DFT results

## Cd7S5Se2 in R3m
PET-MAD-S 1.6+D3(BJ) (machine-learned potential) results
V/N: 25.9 Å3/atom

## HfVSiGe in Cm
LDA results
density of states N(E) averaged over approximately E_F ± 0.4 eV: 0.742 states/eV per atom

## Te8Se in C2
LDA results
remark: doubtful
VRH shear modulus G: 26.20 GPa
E_Hill: 65.57 GPa
Poisson's ratio (Hill): 0.252
isotropic aggregate V_P: 3.478 km/s
polycrystalline shear wave velocity: 2.003 km/s
θ_D^el: 210.6 K

## ScAlN2 in P3m1, +3% biaxial strain in the (0001) plane, other dimensions held
PBEsol results
calculated VBM–CBM gap: 2.77 eV

## In2AsSb in P3m1, +1% biaxial strain in the (0001) plane
HSE06 results
calculated VBM–CBM gap: 0.00 eV
observed: InAs0.50Sb0.50 (alloy, zinc blende, F-43m): band gap 0.11 eV (film, 5 K, magneto-infrared transmission)

## Sb2Se3 (antimony selenide) in Pnma, uniaxial strain ε = +0.75% along [010]
PBE+D3(BJ) results
directionally averaged hole effective mass (harmonic mean): 0.404 m0
E(ε) − E(0): 0.285 meV/atom
applied uniaxial stress (σ > 0 for tension): 0.484 GPa

## Al2PAs in R3m
PBEsol results
electron effective mass m*: 0.31 m0

## Pb2FeCoO6 in Fm-3m
r2SCAN results
density of states N(E) averaged over approximately E_F ± 0.2 eV: 0.485 states/eV per atom
spin polarization near E_F: -30.96 %
largest single-site spin moment (m_max): 3.036 Bohr magnetons

## NbO4 in P4/mcc
PBE results
V/N: 10.8 Å3/atom

## Ta2Nb4CN2 in C2, uniaxial strain ε = -0.5% along [001]
PBEsol results
V/N: 13.4 Å3/atom

## TiMoN2 in P-3m1
PBEsol results
V/N: 9.6 Å3/atom

## Pt3NiGeSi3 in Pm
PBEsol results
ΔH_f: -0.64 eV atom⁻¹

## Na2V3S6Te in P-62m, applied [0001]–[1-100] shear of +2.25%
r2SCAN results
avg. NN distance r_NN: 2.447 Å
minimum distance from Te to its nearest neighbors: 2.765 Å
longest center-to-vertex distance in the Te coordination polyhedron: 2.765 Å

## NiPdGe2 in Pmn21, -3% biaxial strain in the (001) plane
LDA results
density of states N(E) averaged over approximately E_F ± 0.2 eV: 0.319 states/eV per atom
E(ε) − E(0): 18.42 meV/atom
average in-plane stress (tensile positive): -6.732 GPa

## HfSiO4 (hafnium silicate) in P-4m2
PBE results
V/N: 10.4 Å3/atom
observed: HfSiO4 (I41/amd): volume 10.73 Å³/atom (diffraction)

## SrPbTi2O6 in Pmm2
PBE results
V/N: 13.9 Å3/atom

## Mn2PtPdNi4 in Pmmm
MACE-MPA-0 (machine-learned potential) results
remark: without LO-TO splitting
maximum zone-center phonon frequency (no LO-TO splitting): 238 cm^-1

## Y2HfGeO7 in Cm, at 2.5 GPa
PET-MAD-S 1.6 (machine-learned potential) results
V/N: 12.2 Å3/atom

## NiCuAl3 in P3m1
PET-OMat-S (machine-learned potential) results
remark: without LO-TO splitting
maximum zone-center phonon frequency (no LO-TO splitting): 372 cm^-1

## Hg2STe in R3m
MACE-MPA-0 (machine-learned potential) results
remark: without LO-TO splitting
maximum zone-center phonon frequency (no LO-TO splitting): 204 cm^-1

## BaSrSb4O12 in P2/m, (001) in-plane biaxial strain of -0.75%
PBE results
E(ε) − E(0): 1.554 meV/atom
average in-plane stress (tensile positive): -1.943 GPa

## Cr2SbFeO6 in R3
r2SCAN results
magnetic moment: 0.97 μB per atom

## TaPtS4 in P2/m
rev-vdW-DF2 results
ΔH_f: -0.77 eV atom⁻¹

## Al2GaN3 in Pm
PET-MAD-S 1.6 (machine-learned potential) results
V/N: 10.8 Å3/atom